First-principles data

Formula	Space group	Method	Remark	Result	experiment
CuNb₂Se₄	P3m1	anisotropic Eliashberg theory in r2SCAN	-	superconducting temperature by anisotropic Eliashberg theory in r2SCAN 11.4 K	-
cesium tetrabromopalladate(II) (Cs₂PdBr₄)	P4/mmm	r2SCAN+rVV10	-	gap's change for 1% of stretch in the plane 4 meV	-
PtZnSi	F-43m	r2SCAN meta-GGA	-	net magnetic moment 0.0 μB per atom	-
Si₄O₅(PO₄)₂	P-1	r2SCAN meta-GGA	without LO-TO splitting	highest zone-center phonon frequency 1240 cm⁻¹	-
Pb4Er4HgS11	C2/m	DFT (PBEsol)	-	volume 24 Å³ per atom	-
Ba2PtIrN2	P42/mnm	r2SCAN meta-GGA	-	volume 21 Å³ per atom	-
Bi2Te	P-3m1	r2SCAN+D4	-	volume 34 Å³ per atom	-
RbTaCl₆	F-43m	r2SCAN+rVV10	-	density 3.30 g/cm³; energy above competing phases 24 meV/atom; cohesive energy 4.00 eV/atom	-
AcTe3S	P21/m	r2SCAN+rVV10	-	formation energy -1.2 eV per atom	-
lithium orthotellurate (Li₆TeO₆)	R-3	r2SCAN, of the electrons alone, at long wavelengths	-	birefringence 0.003; refractive index 1.710	-
Zr₂PI₂	P-3m1	DFT (PBEsol)	-	phonon-limited resistivity at 300 K along the best direction 23.86 μΩ cm; ratio of the highest to the lowest resistivity by direction 38.90; phonon-limited resistivity at 77 K by Ziman's formula 6.37 μΩ cm; rise of the phonon-limited resistivity with temperature at 300 K 0.36 % per K; Drude lifetime of the electrons at 300 K 11.2 fs; plasma energy in PBEsol 3.51 eV	-
SiCH₂Br₂	C2/m	r2SCAN+rVV10	-	highest vibration at Γ, without the longitudinal shift 3059 cm⁻¹; strongest Raman line between 120 and 400 cm⁻¹ 370 cm⁻¹; scattering efficiency of the strongest Raman line between 120 and 400 cm⁻¹ 183.4 10⁻⁹ per cm and steradian; scattering efficiency of all the Raman lines between 120 and 400 cm⁻¹, longitudinal ones aside 343.8 10⁻⁹ per cm and steradian; share of the strongest Raman line between 120 and 400 cm⁻¹ in the spectrum's area 19 %	-
LiBC₂	Cmcm	r2SCAN meta-GGA	-	net magnetic moment 0.0 μB per atom	-
SrI2	Pnma	r2SCAN+rVV10	-	volume 42 Å³ per atom	volume = 42.38 Å³/atom (diffraction)
Rb₂UTiO₆	P4mm	r2SCAN meta-GGA	without LO-TO splitting	highest zone-center phonon frequency 807 cm⁻¹	-
Y₂InAl	Fm-3m	r2SCAN meta-GGA	-	resistivity at 300 K 27 μΩ cm	-
YRu₃Si₂	P6/mmm	r2SCAN meta-GGA	-	density 7.76 g/cm³; energy above competing phases 112 meV/atom; states at Fermi level 0.61 per eV per atom	-
La3GaN	R-3c	r2SCAN meta-GGA	-	volume 26 Å³ per atom	-
thallium(I) oxide (Tl₂O)	R-3m	HSE06 hybrid DFT	-	calculated least direct gap 0.78 eV; calculated band gap with spin-orbit coupling 0.66 eV	-
Rb₂TiAs₂	Ibam	r2SCAN+rVV10	-	density 3.66 g/cm³; energy above competing phases -59 meV/atom; cohesive energy 3.34 eV/atom	-
Pd₃Pb₂Te₂	Pmmn	r2SCAN+rVV10	-	highest plasma frequency of any direction 3.35 eV; mean plasma frequency within the layers 3.28 eV	-
HfZrSeS₅	Pm	HSE06+D3	-	net magnetic moment 0.0 μB per atom	-
Al2O2(C4O4)	C2/m	r2SCAN+rVV10	-	density 2.51 g/cm³; energy above competing phases 380 meV/atom; cohesive energy 6.16 eV/atom	-
LiPt₂Ga	I4/mmm	DFT (PBEsol)	-	resistivity at 300 K 4 μΩ cm	-